ScCo (Pm-3m): calculated and measured properties

### Debye temperature
| source | value | notes |
|---|---|---|
| experiment | 446 K | CsCl type, calorimetric, extrapolated to 0 K |
| r²SCAN | 457 K | calculated |

### Lattice constant a
| source | value | notes |
|---|---|---|
| experiment | 3.16 Å | CsCl type |
| experiment | 3.143 Å | CsCl type |
| experiment | 3.145 Å | CsCl type |
| r²SCAN | 3.139 Å | calculated |

### Volume
| source | value | notes |
|---|---|---|
| experiment | 15.55 Å³/atom | diffraction |
| r2SCAN-L | 15.28 Å³/atom | calculated |
| HSE | 16.71 Å³/atom | calculated |
| r²SCAN | 15.45 Å³/atom | calculated |
| DFT-LDA | 13.99 Å³/atom | calculated |
| HISS | 17.03 Å³/atom | calculated |
| GGA-PBEsol | 14.49 Å³/atom | calculated |
| PET-OMat-S+D3(BJ) (machine-learned potential) | 14.56 Å³/atom | calculated |
| GGA-PBE | 15.23 Å³/atom | calculated |
| r2SCAN+rVV10 | 15.28 Å³/atom | calculated |
| PET-OMat-S (machine-learned potential) | 15.2 Å³/atom | calculated |

### Band gap
| source | value | notes |
|---|---|---|
| experiment | 0 eV | CsCl type, a metal, no gap |
| GGA-PBE | 0.00 eV | calculated |
| HISS | 0.00 eV | calculated |
| r2SCAN+SOC | 0.00 eV | calculated |
| DFT-LDA | 0.00 eV | calculated |
| TASK | 0.00 eV | calculated |
| WC | 0.00 eV | calculated |
| HSE03 | 0.00 eV | calculated |
| GGA-PBEsol | 0.00 eV | calculated |
| r2SCAN-L | 0.00 eV | calculated |
| PBEsol+DMFT | 0.00 eV | calculated |
| r²SCAN | 0.00 eV | calculated |
| HSE | 0.00 eV | calculated |
| PBEsol+SOC | 0.00 eV | calculated |
| r2SCAN+rVV10 | 0.00 eV | calculated |